Computed values

Q: What does TM give for MnCu4ZnAlGa in P4/mmm (on the lattice of MnCu4ZnInGa)?
A: The density of states within about 0.2 eV of the Fermi energy is 0.356 states/eV per atom, the electron spin polarization in an energy window around E_F is -20.79 % and the max. atomic spin moment m_s is 3.542 Bohr magnetons.

Task: estimate the rev-vdW-DF2 result for Sn2ZrS3Te3 in P3m1.
Answer: formation energy per atom -0.60 eV/atom

Q: What does MACE-MPA-0 (machine-learned potential) give for YTaN2O in P2_1/c?
A: The lowest Γ-point phonon frequency excluding acoustic modes (imaginary reported as negative) is 63.74 cm⁻¹.

Q: What does GGA-PBEsol give for Sc3CoIn in P6_3/mmc?
A: The average volume per atom is 20.3 Å³/atom.

Task: estimate the r²SCAN+D3(BJ) result for C4H10Se in P1.
Answer: average volume per atom 9.1 Å³/atom

Q: What does GGA-PBEsol give for IrPd5 in C2/m?
A: The average volume per atom is 14.5 Å³/atom.

Q: What does GGA-PBEsol give for SrBa2Te3 in P-3m1 (on the lattice of SrPb2Te3)?
A: The direction-averaged hole mass m_h (harmonic mean) is 0.308 m_e.

Q: What does r²SCAN+D3(BJ) give for HfVZr3S10 in P3m1?
A: The average volume per atom is 21.6 Å³/atom.

Task: estimate the HSE result for K3MnO4 in I-42m.
Answer: formation energy per atom -1.56 eV/atom

Task: estimate the HSE result for MgYAg2 in P4/mmm.
Answer: formation energy per atom -0.26 eV/atom

Task: estimate the LAK result for CaRhO6Br in P312 (+1.2% (0001) biaxial strain).
Answer: theoretical band gap E_g 1.44 eV

Q: What does r²SCAN give for PtRu in R-3m?
A: The density of states within about 0.2 eV of the Fermi energy is 1.363 states/eV per atom, the average band velocity magnitude at E_F is 4.484 10⁵ m/s, the Hill-averaged shear modulus G_H is 152.0 GPa, the Hill-averaged Young's modulus is 391.2 GPa, the C11 is 504.4 GPa and the C12 is 232.0 GPa.

Q: What does PET-MAD-S 1.6 (machine-learned potential) give for ZnAt2 in I-42d (remark: doubtful: it relaxed to a cell whose proportions differ from the given one's by over 8%)?
A: The average volume per atom is 39.6 Å³/atom.

Q: What does HSE give for Zn2SnGeN4 in Pmn2_1 (+2.25% (010) biaxial strain)?
A: The average volume per atom is 12.7 Å³/atom.

Q: What does GGA-PBEsol give for InScZnO4 in R3m (-2% (0001) biaxial strain)?
A: The average volume per atom is 12.2 Å³/atom.

Task: estimate the GGA-PBEsol result for magnesium cyanamide (MgCN2) in R-3m (uniaxial [0001] strain of -1%).
Answer: average volume per atom 10.8 Å³/atom

Task: estimate the HSEsol result for Sr2RhCdN in P4/mmm.
Answer: density of states within about 0.2 eV of the Fermi energy 0.250 states/eV per atom

Q: What does optB88-vdW give for CsNaBr2 in P4/nmm (+0.75% (001) biaxial strain)?
A: The direction-averaged hole mass m_h (harmonic mean) is 1.387 m_e.

Q: What does GGA-PBEsol give for Ni3Zn in I4/mmm?
A: The formation energy per atom is -0.13 eV/atom.

Task: estimate the SevenNet-0 (machine-learned potential) result for CaAuO2 in Cmmm.
Answer: lowest Γ-point phonon frequency excluding acoustic modes (imaginary reported as negative) 64.48 cm⁻¹

Task: estimate the GGA-PBEsol result for K2PbI4 in Imma.
Answer: average electron effective mass 0.24 m_e

Task: estimate the MS-B86bl result for Sc3RhCu2Al3 in P-62m.
Answer: formation energy per atom -0.62 eV/atom

Q: What does PET-OMat-S+D3(BJ) (machine-learned potential) give for C20H12N4S4 in C2/c (remark: without LO-TO splitting)?
A: The highest Γ-point phonon frequency is 3188 cm⁻¹.

Task: estimate the PET-OMat-S (machine-learned potential) result for Co3Ni3In2 in R3m.
Answer: lowest Γ-point phonon frequency excluding acoustic modes (imaginary reported as negative) 52.67 cm⁻¹

Task: estimate the HSE06+D3(BJ) result for C4H9PO4S in Pc (+3% uniaxial strain along [001], other dimensions held).
Answer: theoretical smallest direct gap 5.479 eV and direction-averaged hole mass m_h (harmonic mean) 1.857 m_e

Q: What does rev-vdW-DF2 give for SeO3 in Ama2?
A: The average volume per atom is 14.9 Å³/atom.
Experimentally, SeO3 (P-421c) has a volume of 15.32 Å³/atom (diffraction).

Q: What does r²SCAN give for YbBiO2 in R-3m?
A: The theoretical density is 10.10 g/cc, the ⟨d_NN⟩ is 2.203 Å, the lattice parameter along the a axis is 3.426 Å, the lattice constant c is 20.09 Å and the Yb-site bond length averaged over the 6 nearest neighbours is 2.302 Å.

Task: estimate the GGA-PBEsol result for Na3TaSeTe3 in R3m.
Answer: C33 34.36 GPa, C44 5.98 GPa, Poisson's ratio (Hill) 0.369, polycrystalline longitudinal sound velocity 2.316 km/s, S-wave velocity of the polycrystalline material 1.055 km/s and Debye temperature from elastic wave velocities 114.5 K

Q: What does MACE-MPA-0 (machine-learned potential) give for CuZn2P2O8 in P-1 (-1.2% (100) biaxial strain)?
A: The energy difference ΔE with respect to the unstrained lattice is 1.301 meV per atom and the direction-averaged in-plane stress σ_ip (positive for tension) is -1.522 GPa.

Task: estimate the r²SCAN+rVV10 result for NiAg2Sn4 in C2/m.
Answer: formation energy per atom -0.02 eV/atom

Task: estimate the r²SCAN+rVV10 result for C4HN5 in P2_1/c (+1.6% (010) biaxial strain).
Answer: direction-averaged hole mass m_h (harmonic mean) 5.874 m_e

Task: estimate the r²SCAN+rVV10 result for Ir5Pd in P4/mmm.
Answer: average volume per atom 14.2 Å³/atom